We ran SCAN on a (010)-oriented monoclinic NbVO$_{5}$ surface (Cm, monoclinic) (d$_{slab}$ = 3.7 Å) and found that its computed band-gap energy is 2.52 eV.
When a (110)-oriented cubic RuCoNiAl surface (F$\bar{4}$3m, cubic) (d$_{slab}$ = 4.1 Å) is calculated with r²SCAN, the D(E) averaged from about 0.2 eV below to about 0.2 eV above E$_{F}$ is 0.861 states/eV per atom, the spin polarization near the Fermi level is -41.47 % and the maximum atom-resolved spin moment is 1.807 Bohr magnetons.
When monoclinic yttrium niobate (P2$_{1}$, monoclinic) is calculated with MACE-MPA-0 (machine-learned potential), the shear modulus (VRH average) is 63.27 GPa, the VRH Young's modulus is 163.2 GPa, the Voigt-Reuss-Hill Poisson ratio ν$_{VRH}$ is 0.289, the longitudinal wave velocity of the polycrystalline aggregate is 6.270 km s⁻¹, the S-wave velocity of the polycrystalline material is 3.414 km s⁻¹ and the Debye characteristic temperature from elastic data is 488.1 K.
When the (100) surface of monoclinic GaAlO3 (C2/m) (5.8 Å film) is calculated with PBE (remark: doubtful: it includes the strain energy of another functional's geometry), the E$_{surf}$ is 0.60 J/m2.
When triclinic ordered OsRuGe$_{0.5}$Sn$_{1.5}$ (P1, triclinic) is calculated with PBE, the enthalpy of formation is 0.31 eV atom⁻¹.
We ran PBE on tin incorporated on the indium sublattice in rhombohedral indium fluoride (R$\bar{3}$c, rhombohedral) (1/8 substitution) and found that its a-axis lattice constant is 5.591 Å, its c is 14.68 Å and its volume change per atom is 2.066 %.
We ran PBEsol on nitrogen incorporated on the carbon sublattice (next to 3 Si and 1 W) in trigonal WSiC$_{2}$ (P3m1, trigonal) (1/18 substitution) and found that its substitution energy E$_{sub}$ is -1.60 eV.
In experiments on bulk CuRhO2 (3-layer polytype, R-3m), the band gap is 1.9 eV (powder, absorption edge in diffuse reflectance). When a (10$\bar{1}$0)-oriented 3R-CuRhO$_{2}$ surface (d$_{slab}$ = 5.3 Å) is calculated with PBE, the computed band-gap energy is 0.00 eV.
We ran LDA on W2MoGe2Si4 (Imm2) and found that its D(E) averaged from about 0.4 eV below to about 0.4 eV above E$_{F}$ is 0.170 states/eV per atom.
We ran PBE on a (10$\bar{1}$0)-oriented trigonal ZrAlN$_{2}$ surface (P$\bar{3}$m1, trigonal) (d$_{slab}$ = 7.8 Å) and found that its work function Φ is 3.87 eV.
We ran PET-OMat-S (machine-learned potential) on tetragonal KNa$_{2}$SbS$_{4}$ (I$\bar{4}$2m, tetragonal) and found that its enthalpy of formation is -0.82 eV atom⁻¹.
When a (010)-oriented orthorhombic ordered Mg$_{0.25}$Zn$_{0.75}$O surface (Amm2, orthorhombic) (d$_{slab}$ = 11.5 Å) is calculated with rigid-ion Morse (force field) (remark: doubtful: the cell's symmetry or starting geometry may have kept it from a lower structure), the E$_{surf}$ is 2.84 J/m2.
When rhombohedral ordered PbS$_{0.8}$Te$_{0.2}$ (R$\bar{3}$m, rhombohedral) is calculated with PBE, the lowest q = 0 optical phonon frequency ν$_{opt}$ (minus sign if imaginary) is 19.80 cm-1.
We ran rev-vdW-DF2 on a two-dimensional crystal of 2H-WSSe (1 layer thick) (remark: doubtful) and found that its ionization energy is 5.28 eV.
When monoclinic Cu$_{4}$BiP$_{3}$S$_{4}$ (Pm, monoclinic) is calculated with PBEsol, the cell volume per atom is 18.6 Å³ per atom.
We ran PBEsol on the (10-10) surface of NbMo2 (P-3m1) (3.9 Å film) and found that its work function Φ is 4.30 eV.